Simulation summary

1. TaW (P2/m), uniaxial strain ∥ [100]: +1%: EAM (force field) mean atomic volume 16.9 A^3/atom
2. MgZnO2 (P3m1): r2SCAN meta-GGA mean atomic volume 11.8 A^3/atom
3. Si3Ge3N8 (Pm), biaxially strained by -0.5% in the (001) plane: CHGNet 0.3.0 (machine-learned potential) mean atomic volume 11.7 A^3/atom
4. alpha-CTa2 (P-3m1): PET-MAD-S 1.6 (machine-learned potential) mean atomic volume 13.8 A^3/atom; vs experiment: volume = 13.77 Å³/atom (293 K, diffraction)
5. S (P3121): SevenNet-0 (machine-learned potential) (remark: doubtful: it relaxed to a cell whose proportions differ from the given one's by over 8%) mean atomic volume 31.4 A^3/atom; vs experiment: S (Fddd): volume = 25.76 Å³/atom (298 K, diffraction)
6. GeC5 (P3m1), biaxially strained by +2.4% in the (0001) plane: DFT (PBEsol) mean atomic volume 7.9 A^3/atom
7. GaAl2BP4 (Cm): MACE-MPA-0 (machine-learned potential) mean atomic volume 18.3 A^3/atom
8. LaTiO2S (P4/mmm): SevenNet-0 (machine-learned potential) mean atomic volume 15.3 A^3/atom